DFT results

a BaBi2O6(0001) slab (space group #162) was studied in band alignment in G0W0 (on r2SCAN's bands), where its G0W0 ionization potential equals 6.22 eV and its depth of the G0W0 conduction band minimum below the vacuum level at the most stable surface equals 3.27 eV.
Within r2SCAN+rVV10, nickel polonide (NiPo) (space group #194) is found to have an atomic volume of 20 Å^3/atom.
Rh grown at 0.5 ML/s on Rh(100) held at 620 K was studied in PBE hop and exchange barriers with kinetic Monte Carlo, where its atoms embedded in the seed layer by exchange equals 0.0 %.
Sb on Te's site in LiAlTe2 (space group I-42d) was studied in the study of a defect (r2SCAN+rVV10, against HSE06's band edges), where its defect formation energy at mid-gap under the most favorable growth conditions equals 1.00 eV.
Within DFT (r2SCAN), MgNiSb (space group #62) is found to have an enthalpy of formation of -0.3 eV per atom.
trirutile-type magnesium bismuthate was studied in r2SCANh, where its calculated bandgap equals 1.0 eV. In experiments on Bi2MgO6 (P42/mnm), the band gap is 1.8 eV (powder, optical band gap).
ReTeS (space group #216) was studied in DFT (r2SCAN), where its enthalpy of formation equals -0.4 eV per atom.
TlBiBrCl5 (space group #12) was studied in vdW-DF3-opt2, where its enthalpy of formation equals -0.9 eV per atom.
Within our DFT code (PBEsol), Si: the Si(001) surface with 2 F added, structure 4a92a6 is found to have an E − E_start of -0.34 eV.
RbLuSe2 (space group #186) was studied in r2SCAN+rVV10, where its atomic volume equals 29 Å^3/atom. Measurements on RbLuSe2 (R-3m) find a volume of 29.06 Å³/atom (153 K, diffraction).
GaRhCl6 (space group #43) was studied in DFT (r2SCAN), where its net magnetization equals 0.0 Bohr magnetons per atom.
ThIrSn (space group P-62m) was studied in DFT (r2SCAN), where its net magnetization equals 0.0 Bohr magnetons per atom.
The (110) surface of Si2ON2 (space group Cmc21) was studied in HSE06, with the vacuum from r2SCAN, where its ionisation potential at the HSE06 level equals 7.74 eV and its EA (HSE06) equals 1.16 eV.
Within r2SCAN+U, BaFeO3 (space group #160) is found to have a formation energy with respect to competing phases of -38 meV/atom.
eta-MgZn2 was studied in DFT-PBEsol, where its enthalpy of formation equals -0.1 eV per atom. Experimentally, MgZn2 (P63/mmc) has a formation enthalpy of -32.7 kJ/mol, or -0.113 eV/atom (MgZn2 type (C14), 298 K).
Li2PtSn (space group #216) was studied in DFT (r2SCAN), where its enthalpy of formation equals -0.7 eV per atom.
Within DFT (r2SCAN), NpN (space group Fm-3m) is found to have an atomic volume of 15 Å^3/atom.
Ca2CuO2Cl (space group #166) was studied in DFT (r2SCAN), where its crystallographic density Dx equals 3.24 g/cm^3, its formation energy with respect to competing phases equals 2 meV/atom and its cohesion energy equals 4.94 eV per atom.
H(i) in LaMg2 (space group #194) was studied in DFT (r2SCAN), where its interstitial hydrogen binding energy equals 0.56 eV, its effective volume of one added hydrogen atom equals 3.1 Å3 and its ΔM_tot of the cell on adding one H atom equals 0.00 μ_B.
Within DFT (r2SCAN), InGeTaO6 (space group #149) is found to have a crystallographic density Dx of 7.54 g/cm^3, a formation energy with respect to competing phases of 79 meV/atom and a cohesion energy of 5.76 eV per atom.
Within DFT (r2SCAN), HgInGaS4 (space group #82) is found to have a crystallographic density Dx of 5.02 g/cm^3, a formation energy with respect to competing phases of 20 meV/atom and a cohesion energy of 3.14 eV per atom.
Within VASP (HSE06, coarse mesh), −1.2%-strained Ga2In2As3P is found to have a coefficient of radiative recombination (B) of 1.19 10⁻¹⁰ cm³/s, a base-10 logarithm of the direct electron Auger coefficient of -30.29 cm⁶/s, a log₁₀ C_hhe (direct) of -28.80 cm⁶/s and a lowest indirect valley (X or L) energy above the direct valley of 0.418 eV.
Within DFT (r2SCAN), Re47Sn (space group P-62m) is found to have an atomic volume of 15 Å^3/atom.
LuN (space group Fm-3m) was studied in DFT-PBE, where its net magnetization equals 0.0 Bohr magnetons per atom.